Crystal, Space group, Functional, Calculated E_gap [eV], expt.
orthorhombic La2CoO4, -, hybrid DFT (HSE06), 3.07, -
Rb2P2S6, Immm, hybrid DFT (HSE06), 2.83, -
Sr2LuRuO6 (strontium lutetium ruthenium oxide), P2_1/c, hybrid DFT (HSE06), 2.34, -
B3 zinc oxide, -, hybrid DFT (HSE06), 2.38, band gap = 3.27 eV (zinc blende)
sodium germanate, Cmc2_1, hybrid DFT (HSE06), 4.92, -
Ba2PbO3 (barium lead oxide), P2_1/c, hybrid DFT (HSE06), 3.51, -
Mn2V3O8, P63, r2SCAN+U, 0.63, -
HgCd3Te4, I-42m, hybrid DFT (HSE06), 1.15, "Cd0.75Hg0.25Te (alloy, F-43m): optical gap = 1.03 eV (film, electrodeposited, annealed at 300 C, optical absorption)"
Rb3BS3, P2_1/c, hybrid DFT (HSE06), 3.70, -
ScGeTe4, C2/m, r2SCAN0, 0.98, -
Ge2AsS2, C2/m, rev-vdW-DF2, 0.00, -
Nb2Se3 (niobium selenide), P2_1/m, DFT (PBEsol), 0.00, "band gap = 0 eV (a metal, no gap)"
CrTiSe4 (chromium titanium selenide), P2/m, DFT (r2SCAN), 0.00, -
B11 TiAg, P4/nmm, DFT (r2SCAN), 0.00, -
boron triiodide, P6_3/m, rev-vdW-DF2, 2.51, -
KBaBr3 (potassium barium bromide), R-3, hybrid DFT (HSE06), 5.72, -
CaZn3Pt4O12 (calcium zinc platinum oxide), Im-3, DFT (r2SCAN), 0.61, -
scandium aluminate, Pm-3m, DD-r2SCANH, 3.21, -
MgZnSeS, P3m1, hybrid DFT (HSE06), 3.13, -
α-Ga4GeO8, -, hybrid DFT (HSE06), 4.25, -
2H delafossite silver aluminate, -, hybrid DFT (HSE06), 2.84, "AgAlO2 (orthorhombic β, Pna21): band gap = 2.95 eV"
BaLa2O4 (barium lanthanum oxide), Fd-3m, G0W0 with spin-orbit coupling, 5.21, -
SrNiAl4Si2 (strontium nickel aluminum silicide), P4/mmm, DFT (r2SCAN), 0.00, -
Y-Ni compound YNi2, Fd-3m, DFT (r2SCAN), 0.00, -
Ba3Bi2TeO9, P-3c1, hybrid DFT (HSE06), 3.11, -
NaLi2Sb (sodium lithium antimonide), Fm-3m, hybrid DFT (HSE06), 1.23, -
La3CuSiS7, P6_3, hybrid DFT (HSE06), 2.68, -
Co2Si-type distrontium germanide, -, hybrid DFT (HSE06), 0.80, -
LiCl·H2O, Cmcm, hybrid DFT (HSE06), 7.04, -
orthorhombic barium disilicide, Pnma, hybrid DFT (HSE06), 1.28, band gap = 1.3 eV
FePSe, P2_1/c, hybrid DFT (HSE06), 2.08, -
SiAs4Te7, P-3m1, hybrid DFT (HSE06), 0.33, -